Computed values

PtSe [P4_2/m] | r2SCAN0 | theoretical largest spacing between adjacent energy levels near the Fermi level 1.729 eV | theoretical occupied-unoccupied gap 1.729 eV
LiNbTe2 [P63/mmc], Zr substituting for Nb, 1 in 8 | HSE06 | theoretical largest spacing between adjacent energy levels near the Fermi level 0.630 eV | theoretical occupied-unoccupied gap 0.000 eV
Ge2N2O [Cmc2_1], substitutional Re on the Ge site (ReGe), 8.33% Re doping | GW (G0W0 from r2SCAN) | theoretical largest spacing between adjacent energy levels near the Fermi level 2.269 eV | theoretical occupied-unoccupied gap 1.927 eV
KAgF4 [I4/mcm], Au substituting for Ag, 1 in 4 | DD-RSH-CAM | theoretical largest spacing between adjacent energy levels near the Fermi level 7.648 eV | theoretical occupied-unoccupied gap 7.648 eV
Na2MgZrSe4 [P2/m], neutral Zr-site vacancy (VZr), supercell size: 32 atoms | r²SCAN (remark: doubtful: the moment doesn't fit the electron count, so bands are partly filled on this k-mesh) | theoretical largest spacing between adjacent energy levels near the Fermi level 1.323 eV | theoretical occupied-unoccupied gap 0.000 eV
VAl2B2O7 [R32], substitutional W on the vanadium site (W_V), 1/4 substitution | MN15 (remark: doubtful) | theoretical largest spacing between adjacent energy levels near the Fermi level 3.009 eV
Fr2ScTlBr6 [Fm-3m], substitutional Cl on the Br site (ClBr), 1/24 substitution | HISS | theoretical largest spacing between adjacent energy levels near the Fermi level 5.009 eV | theoretical occupied-unoccupied gap 5.009 eV
PtS [P4_2/mmc], substitutional Sn on the S site (SnS), 1/16 substitution | DD-RSH-CAM (remark: doubtful: a hybrid seldom loses a moment, so this one has probably kept a false state from its start) | theoretical largest spacing between adjacent energy levels near the Fermi level 0.729 eV | theoretical occupied-unoccupied gap 0.000 eV | total spin moment ms of the cell 0.000 μ_B | maximum local spin moment 0.000 μ_B [measured: undoped PtS (P42/mmc): optical gap 0.8 eV (300 K, direct)]
ordered Ga0.8Al0.2As0.4Sb0.6 [Cm], neutral Ga-on-Sb antisite defect (GaSb) (site 2 of 3), supercell size: 30 atoms | HSE06 | theoretical largest spacing between adjacent energy levels near the Fermi level 0.682 eV | theoretical occupied-unoccupied gap 0.000 eV
Sb2Se2Te [R3m] | r2SCAN0 | theoretical largest spacing between adjacent energy levels near the Fermi level 1.389 eV | theoretical occupied-unoccupied gap 1.389 eV
SiO2 [P1], F substituting for O (site 7 of 8), 1 in 16 | r2SCANh (remark: doubtful) | theoretical largest spacing between adjacent energy levels near the Fermi level 3.275 eV [measured: undoped SiO2 (phase not stated): band gap 8.8 eV]
ScBi2S4Br [C2/m] | HSE06 | theoretical largest spacing between adjacent energy levels near the Fermi level 2.585 eV | theoretical occupied-unoccupied gap 2.585 eV
CdZn2S3 [R3m] | B1WC | theoretical largest spacing between adjacent energy levels near the Fermi level 2.533 eV | theoretical occupied-unoccupied gap 2.533 eV
ordered Sr0.75Ca0.25O [Pm-3m], substitutional As on the O site (AsO) (next to 2 Ca and 4 Sr), 1/16 substitution | r2SCAN50 (remark: doubtful) | theoretical largest spacing between adjacent energy levels near the Fermi level 3.834 eV
brownmillerite-type Ca2Al2O5, substitutional Zn on the Ca site (ZnCa), 1/8 substitution | LAK | theoretical largest spacing between adjacent energy levels near the Fermi level 4.138 eV | theoretical occupied-unoccupied gap 4.138 eV
3C-SiC [F-43m] | optB88-vdW | theoretical largest spacing between adjacent energy levels near the Fermi level 1.775 eV | theoretical occupied-unoccupied gap 1.775 eV [measured: band gap 2.3 eV (β (cubic, 3C))]
wurtzite-derived Mg2PN3, substitutional Re on the Mg site (ReMg), 1/16 substitution | WC (remark: doubtful) | theoretical largest spacing between adjacent energy levels near the Fermi level 1.105 eV [measured: undoped Mg2PN3 (Cmc21): band gap 5.3 eV (powder, N K-edge X-ray emission and absorption spectroscopy)]
Ga2Te5 [I4/m], substitutional Hg on the Ga site (HgGa), 1/16 substitution | GGA-PBEsol | theoretical largest spacing between adjacent energy levels near the Fermi level 0.686 eV | theoretical occupied-unoccupied gap 0.000 eV [measured: Ga2Te5 (I4/m): smallest direct gap 1.36 eV (film, optical absorption corrected for scattering)]
Tl3TaS4 [I-43m], substitutional Mo on the Ta site (MoTa), 1/4 substitution | HSE06 | theoretical largest spacing between adjacent energy levels near the Fermi level 1.881 eV | theoretical occupied-unoccupied gap 0.607 eV | total spin moment ms of the cell 1 μ_B | maximum local spin moment 0.773 μ_B [measured: undoped Tl3TaS4 (I-43m): band gap 2.6 eV]
CsCl2 [I4/mmm], substitutional Ba on the Cs site (BaCs), 1/10 substitution | B1WC | theoretical largest spacing between adjacent energy levels near the Fermi level 2.232 eV | theoretical occupied-unoccupied gap 2.232 eV | total spin moment ms of the cell 1 μ_B | maximum local spin moment 0.390 μ_B
CdHgZnS3 [P2_1], substitutional In on the Hg site (InHg), 1/6 substitution | HSE06 | theoretical largest spacing between adjacent energy levels near the Fermi level 1.748 eV | theoretical occupied-unoccupied gap 0.000 eV
Pb7Se4Te3 [Immm], neutral Se-site vacancy (VSe) (site 1 of 2), supercell size: 28 atoms | HSE06 | theoretical largest spacing between adjacent energy levels near the Fermi level 0.211 eV | theoretical occupied-unoccupied gap 0.101 eV
In5GaSe3S3 [P3m1], substitutional Si on the Ga site (SiGa), 1/4 substitution | revPBE0 (remark: doubtful) | theoretical largest spacing between adjacent energy levels near the Fermi level 1.042 eV | total spin moment ms of the cell 0.500 μ_B | maximum local spin moment 0.032 μ_B
Ba2LaFeO6 [Fm-3m], substitutional Rb on the Ba site (RbBa), 1/8 substitution | HSE06 (remark: not the ground state) | theoretical largest spacing between adjacent energy levels near the Fermi level 1.809 eV | theoretical occupied-unoccupied gap 0.000 eV | total spin moment ms of the cell 13 μ_B | maximum local spin moment 2.852 μ_B